Calculated properties

formula  space group  system  experiment  method  mean atomic volume [Å³ per atom]
SiPd  #119  -  SiPd (Pnma): volume 14.51 Å³/atom (diffraction)  r2SCAN  15.6
Ho2O2Se  #164  -  volume 16.98 Å³/atom (diffraction)  PET-OMat-S (machine-learned potential)  17.2
GeSi3C3Sn  #8  ε_[100] = +2%, uniaxial  -  PBEsol  14.0
FePtGe2  #4  -  -  PBE  15.0